First-principles data

Crystal  Symmetry  System  Theory  Remark  Result  expt.
AlIn5PAs5  Pm  -  r2SCAN  -  heat of formation -0.4 eV atom⁻¹  -
Li₂O  Fm-3m  pressure: 4 GPa  GW (G0W0 from LDA)  -  calculated energy band gap 7.9 eV  Li2O (Fm-3m) at ambient pressure: band gap = 8.0 eV
Cs₂ScInF₆  Fm-3m  -  PET-MAD-S 1.6 (machine-learned potential)  -  mean atomic volume 20 Å³/atom  -
Fe₃Co₂Mn  P-3m1  -  MACE-MPA-0 (machine-learned potential)  without LO-TO splitting  highest Γ-point phonon frequency 255 1/cm  -
Ge₂SbAlTe₅  P3m1  pressure: 1.5 GPa  rev-vdW-DF2  -  unit-cell parameter a 4.146 Å; length of lattice vector c 16.62 Å; ρ 6.254 g/cm3; mean nearest-neighbour distance 2.889 Å; shortest bond length from Ge to its first coordination sphere 2.893 Å; longest Ge–neighbour distance in the first coordination sphere 3.011 Å  -
ZrSn₃C₄  P-43m  [001] axis strained uniaxially by +0.5%  SevenNet-0 (machine-learned potential)  -  mean atomic volume 16 Å³/atom  -
Au₂InSn  P4mm  pressure: 4 GPa  LDA  -  electronic DOS in a window of about ±0.2 eV centered on the Fermi energy 0.329 states/eV per atom; mean carrier speed at the Fermi energy 10.18 10⁵ m/s  -
NaAg₃I₄  P-43m  under biaxial strain of -1.5% in the (001) plane  HSE06@PBE  -  calculated energy band gap 2.9 eV  -
Hg₂CuSn  Fm-3m  -  rev-vdW-DF2  -  mean atomic volume 22 Å³/atom  -
MgCrPBr  Pmm2  +1.5% shear strain between [010] and [001]  revPBE  -  electronic DOS in a window of about ±0.2 eV centered on the Fermi energy 0.404 states/eV per atom; mean carrier speed at the Fermi energy 2.768 10⁵ m/s; spin polarization ratio near the Fermi energy 100 %; maximum atom-resolved spin moment 3.334 Bohr magnetons  -
CoNiSi  Amm2  -  MACE-MPA-0 (machine-learned potential)  -  mean atomic volume 11 Å³/atom  -
filled skutterudite YOs₄P₁₂  -  -  MACE-MPA-0 (machine-learned potential)  -  Hill shear modulus 105.7 GPa; modulus of elasticity (Hill average) 268.8 GPa; elastic stiffness coefficient c11 371.6 GPa; elastic stiffness coefficient c12 109.0 GPa; elastic stiffness coefficient c44 91.34 GPa; isotropic Poisson ratio (VRH) 0.272  -